DFT results

Task: estimate the HSE06+D3 result for Al₂MgS₄ [R3̄m].
Answer: calculated electronic band gap 3.05 eV
As measured, Al2MgS4 (Pnma) has a band gap of 4.14 eV (single crystal, 300 K, optical energy gap).

Q: What does MACE-MPA-0 (machine-learned potential) give for AlAgPtY₃Mg₃ [P6̄]?
A: The elastic constant C44 is 45.83 GPa, the Poisson's ratio ν_H in the Hill approximation is 0.314, the polycrystalline longitudinal sound velocity is 4.182 km/s, the aggregate shear-wave velocity V_S is 2.180 km/s and the Debye temperature (elastic) is 254.8 K.

Q: What does r²SCAN give for Zr6Si2BC [C2/m]?
A: The lattice parameter a is 11.14 angstrom, the lattice constant b is 3.545 angstrom, the lattice parameter c is 8.953 angstrom, the crystal density is 5.883 g/cc, the average distance from each atom to its closest neighbor is 2.427 angstrom and the lattice angle β of the conventional cell is 90.17 deg.

Q: What does PBEsol+DMFT give for CrLi₂NaO₄ [I4̄2m]?
A: The largest screened d-shell local moment in the paramagnetic phase is 0.991 Bohr magnetons, the instantaneous d-shell moment (maximum over sites) is 1.794 Bohr magnetons and the ratio of the quasiparticle effective mass to the band mass is 2.404.